DFT results

DFT (PBEsol) gives Au3Ag2Sn (C2/m) a density of 14.30 g/cm³, a mean distance to the nearest neighbour of 2.832 Å, a lattice constant a of 8.928 Å, a lattice constant b of 4.893 Å, a lattice constant c of 5.703 Å and a β of the conventional cell of 120.4 °. DFT (PBE) predicts that MnO2 (Fm-3m) has a density of 5.289 g/cm³, a mean distance to the nearest neighbour of 2.070 Å, a lattice constant a of 4.779 Å and a shortest distance from Mn to another atom of 2.070 Å. As measured, MnO2 (phase not stated) has a density of 5.03 g/cm³ (given as specific gravity). r2SCAN meta-GGA predicts that B2 LaMg (Pm-3m) has a density of states within about 0.2 eV of the Fermi level of 1.016 states/eV per atom and a mean Fermi velocity of 3.471 10⁵ m/s. PBE+D3(BJ) predicts that B₄N₃P (Pmm2, No. 25) has a computed band gap of 0.43 eV. r2SCAN meta-GGA gives MgZnNI (R3m, No. 160) a formation energy of -0.39 eV per atom. DFT (PBE) gives an ultrathin sheet of ordered W₀.₅Mo₀.₅Te₂ (remark: without LO-TO splitting) a highest zone-center phonon of 278 cm⁻¹. DFT-LDA gives Cs₄V₂S₅ (Cm, No. 8) a largest spin moment on one atom of 2.210 μB. r2SCAN meta-GGA predicts that ordered ZnGe₀.₂₅Si₀.₇₅N₂ (P4̄, No. 81) (+1.6% (110) biaxial strain) has a volume of 10.8 Å³ per atom. DFT-LDA predicts that B2 InY (Pm3̄m, No. 221) (remark: without LO-TO splitting) has a highest zone-center phonon of 136 cm⁻¹. r2SCAN meta-GGA predicts that alpha-divanadium pentoxide has a volume of 12.7 Å³ per atom. As measured, it has a volume of 12.80 Å³/atom (292 K, diffraction). PET-MAD-S 1.6 (machine-learned potential) predicts that ordered InTe₀.₆S₀.₄ (I4/mmm, No. 139) (uniaxial strain ε = -3% along [100]) has a volume of 27.0 Å³ per atom. DFT (PBE) gives Hf2Zr3O10 (I4/mmm) (+1.5% biaxial strain in the (001) plane) a volume of 11.3 Å³ per atom. DFT-LDA gives AuAg₃In₂ (P6̄m2, No. 187) (+1.2% (0001) biaxial strain) a density of states within about 0.2 eV of the Fermi level of 0.225 states/eV per atom. DFT (PBEsol) predicts that Fe₇Ni (Cmmm, No. 65) has a lattice constant a of 5.600 Å, a lattice constant b of 7.939 Å, a lattice constant c of 3.964 Å, a density of 8.472 g/cm³ and a mean distance to the nearest neighbour of 2.421 Å. DFT (PBE) predicts that ordered Sn₀.₇₅Ge₀.₂₅O₂ (Pmmm, No. 47) (sheared by +2.25% between the [001] and [010] axes) has an electron effective mass of 0.16 electron masses. r2SCAN meta-GGA gives Zn3TeO6 (R3) a computed smallest direct gap of 1.915 eV. DFT (PBE) gives CuO2 (Fd-3m) a density of states within about 0.4 eV of the Fermi level of 0.774 states/eV per atom, a largest spin moment on one atom of 0.316 μB and an energy relative to the Cmcm structure of -17.26 meV/atom. DFT (PBEsol) predicts that GaAl2N3 (P3m1) (+0.5% biaxial strain in the (0001) plane) has a lattice constant a of 3.151 Å, a lattice constant c of 15.12 Å, a density of 4.230 g/cm³, a mean distance to the nearest neighbour of 1.909 Å, a shortest distance from Al to its first shell of neighbours of 1.900 Å and a longest distance from Al to its first shell of neighbours of 1.909 Å. r2SCAN meta-GGA predicts that Nb₂Se₅ (I4/mmm, No. 139) (at 2 GPa) has a volume of 37.9 Å³ per atom. rev-vdW-DF2 gives CdSnS₂ (P6̄m2, No. 187) a lattice constant a of 4.130 Å, a lattice constant c of 16.50 Å, a density of 4.024 g/cm³ and a mean distance to the nearest neighbour of 2.559 Å. PET-OMAD-S (machine-learned potential) gives NbP (Fm-3m) a volume of 15.9 Å³ per atom. DFT (PBEsol) gives KSr2AsI2 (P-6m2) a lattice constant a of 4.495 Å, a lattice constant c of 12.70 Å, a density of 4.060 g/cm³ and a mean distance to the nearest neighbour of 3.281 Å. DFT (PBEsol) gives ordered AlW₀.₅Mo₀.₅ (C2/m, No. 12) (-2% (001) biaxial strain) a volume of 14.6 Å³ per atom. Stillinger-Weber (force field) predicts that ordered Cd₀.₂₅Zn₀.₂₅Hg₀.₅Te (P4̄2m, No. 111) (uniaxial strain ε = +2% along [001]) has a volume of 32.5 Å³ per atom. DFT (PBEsol) gives NbWO₄ (Pmn2₁, No. 31) a formation energy of -2.29 eV per atom. DFT (PBE) gives Al₂YScO₆ (P3m1, No. 156) a computed smallest direct gap of 2.982 eV. DFT (PBE) gives Ga₂NP (P3m1, No. 156) (uniaxial strain ε = -0.75% along [112̄0]) a lattice constant a of 3.559 Å, a lattice constant c of 17.65 Å, a density of 4.770 g/cm³, a mean distance to the nearest neighbour of 2.097 Å, a shortest distance from N to its first shell of neighbours of 1.965 Å and a longest distance from N to its first shell of neighbours of 2.134 Å. PBE+D3(BJ) gives TiPtS4 (P2/m) (on the lattice of HfPtS4) a hole mass (harmonic mean over directions) of 0.582 m_e. PET-OMat-S (machine-learned potential) gives layered hexagonal AlN (P63/mmc) a volume of 9.9 Å³ per atom. Experimentally, AlN (P63mc) has a volume of 10.43 Å³/atom (diffraction). r2SCAN meta-GGA predicts that LuScAl₄O₈ (C2/m, No. 12) has a density of states within about 0.4 eV of the Fermi level of 0.255 states/eV per atom. DFT (PBEsol) gives ordered Mg₀.₄Zn₀.₆O (Imm2, No. 44) (uniaxial strain ε = +1% along [100]) a lattice constant a of 3.265 Å, a lattice constant b of 16.12 Å, a lattice constant c of 4.518 Å, a density of 4.537 g/cm³, a mean distance to the nearest neighbour of 1.972 Å and a shortest distance from O to its first shell of neighbours of 1.969 Å. PBE+U predicts that EuCuAlF6 (P-31c) has a magnetic moment of 0.78 μB per atom.